With r2SCAN+D3(BJ)-ATM, we obtain for Ba1 Cl2 I2 Sr1 in R3m a volume of 38 Å³/atom.

With HSE06 hybrid DFT, we obtain for Ca4 Se5 Sr2 Te1 in C2/m a volume of 29 Å³/atom.

With HSE06 hybrid DFT, we obtain for Al1 Ca3 Ga2 La3 Si3 in C2 a volume of 26 Å³/atom.

Calculations on As1 Ga4 In2 P3 Sb2 in C2 with HISS yield a volume of 25 Å³/atom.

With r2SCAN+D3(BJ)+SOC, we obtain for Ti3Al in Pmmn a volume of 16 Å³/atom. As measured, Ti3Al (P63/mmc) has a volume of 16.72 Å³/atom (300 K, diffraction).

With MS-PBEl, we obtain for ordered Ta0.5Nb2.5Co in I4/mmm a volume of 16 Å³/atom.

With MACE-MPA-0 (machine-learned potential), we obtain for Ca1 Se3 Sr2 in P-3m1 a volume of 30 Å³/atom.

With r2SCAN+D4, we obtain for rock-salt MgSe in Fm-3m a volume of 20 Å³/atom.

With PBEsol+D3, we obtain for Zn4S3Te in P-4m2 a volume of 21 Å³/atom.

Calculations on Co1 Ni1 Ta4 in I422 with DFT (PBEsol) yield a volume of 15 Å³/atom.

With rigid-ion Morse (force field), we obtain for Mg4ZnO5 in Immm (at 4 GPa) a volume of 9 Å³/atom.

Calculations on Ag1 I4 Li1 Na2 in I-42m with DFT (PBEsol) yield a volume of 38 Å³/atom.